formula; symmetry; case; experiment; method; remark; result
TaMoCo6; P-6m2; -; -; SCAN; doubtful: it includes the strain energy of another functional's geometry; heat of formation 0.00 eV atom⁻¹
4H-zinc sulfide; P6_3mc; +2% uniaxial strain parallel to [11-20]; unstrained ZnS (4-layer polytype, P63mc): volume 19.81 Å³/atom (diffraction); Stillinger-Weber (force field); -; volume 19.9 Å³/atom